According to r²SCAN, Cs2SrSnGeS4 (space group Cm) has a cell volume per atom of 31 Å^3/atom.
According to MS-PBEl, Sn3Be2Se3Te2 (space group R3m) (pressure: 4 GPa) has a cell volume per atom of 23 Å^3/atom.
According to r²SCAN, Ga3BP4 (space group P-4m2) (chemically ordered, Pmm2) has a cell volume per atom of 18 Å^3/atom.
At the PET-OMat-S (machine-learned potential) level, WRhNi2 (space group P4/mmm) shows a cell volume per atom of 13 Å^3/atom.
According to r²SCAN, Mo2Ru3 (space group P3m1) (-0.75% uniaxial strain along [0001]) has a cell volume per atom of 14 Å^3/atom.
According to GGA-PBEsol, Ta4Al2CN (space group P-31m) has a cell volume per atom of 14 Å^3/atom.
According to r²SCAN, Ga6AlInAs7Sb (space group Cm) has a cell volume per atom of 24 Å^3/atom.
According to GGA-PBEsol, In4PSb3 (space group R3m) (-2.25% uniaxial strain along [0001]) has a cell volume per atom of 32 Å^3/atom.
According to GGA-PBEsol, BaTa4C6 (space group P4/mmm) (+2% strain applied along the [110] axis) has a cell volume per atom of 15 Å^3/atom.
At the GGA-PBEsol level, Ti4W5 (space group I4/mmm) shows a cell volume per atom of 16 Å^3/atom.
At the LAK level, AlB2-type VB2 (space group P6/mmm) (-0.8% biaxial strain in the (0001) plane) shows a cell volume per atom of 8 Å^3/atom. In experiments on unstrained VB2 (P6/mmm), the volume is 7.93 Å³/atom (295 K, diffraction).
At the DFT-LDA level, HfCd (space group P4/nmm) shows a cell volume per atom of 20 Å^3/atom.
At the rVV10 level, W3MoS6Se2 (space group P3m1) shows a cell volume per atom of 19 Å^3/atom.
At the HSE06+D3(BJ) level, Hf2Zr2Se7Te (space group Cm) shows a cell volume per atom of 24 Å^3/atom.
At the PET-OMat-S (machine-learned potential) level, HfFeAs (space group P-62m) (remark: not the ground state) shows a cell volume per atom of 15 Å^3/atom.
At the SCAN level, K2PdF3Cl (space group Amm2) shows a cell volume per atom of 19 Å^3/atom.